First-principles data

## rock-salt zirconium mononitride (space group Fm-3m, No. 225)
GGA-PBE results
bulk modulus: 251 GPa
observed: bulk modulus = 248 GPa

## FeCoNi2B2 (space group Fmm2), (110) surface, 7.2 Å film
GGA-PBEsol results
magnetic moment: 0.6 μB per atom

## Ba2CuO3 (space group Immm), neutral O vacancy (next to 2 Cu), 30-atom cell
GGA-PBEsol results
density of states within about 0.4 eV of the Fermi level: 0.139 states/eV per atom

## CuPt-ordered Ga2AsSb, neutral vacancy on the As sublattice, 28-site supercell, all Δμ = 0 relative to the elemental phases
PBE+D3 results
remark: doubtful: it includes the strain energy of another functional's geometry
formation energy: 2.1 eV

## Pb5Se3Te2 (space group C2/m), (100) surface, 19.1 Å film
GGA-PBEsol results
ionization energy: 4.7 eV

## 4H-tin(IV) sulfide, freestanding sheet, 2-layer
GLLB-SC results
calculated smallest direct gap: 2.835 eV
observed: bulk SnS2 (CdI2 type (C6), P-3m1): smallest direct gap = 2.88 eV (direct transition, optical absorption)

## rhombohedral MgZnSiGeO6 (space group R3, No. 146)
SevenNet-0 (machine-learned potential) results
elastic constant C44: 44.92 GPa
highest zone-centre vibration of the computed cell: 717.8 cm⁻¹
energy of mixing from MgZnGe2O6 and MgZnSi2O6 in the R3 structure: 9.902 meV/atom
Poisson's ratio (Hill average): 0.313
longitudinal speed of sound in a polycrystal: 7.338 km/s
transverse speed of sound in a polycrystal: 3.831 km/s

## rhombohedral In2GaAl2P5(11-20) (space group R3m, No. 160), film 8.0 angstroms in thickness
BLYP results
electron affinity: 3.8 eV

## monoclinic Ga4TeSe3 (space group Cm, No. 8)
PBE+D3(BJ) results
formation energy: -0.5 eV per atom

## cubic Fe3Sn (space group Fm-3m, No. 225), In on the Sn site, 1-in-8 replacement
PET-OMat-S (machine-learned potential) results
substitution energy: 0.5 eV

## Ta2O5 (space group Cmmm), (010) surface, 19.7 Å film
r²SCAN results
ionization energy: 5.9 eV

## 3R-tungsten disulphide, freestanding sheet, 1 monolayer
optB88-vdW results
calculated smallest direct gap: 1.933 eV
observed: bulk WS2 (3R, R3m): smallest direct gap = 2.06 eV (77 K, A exciton transition energy, exciton binding not added)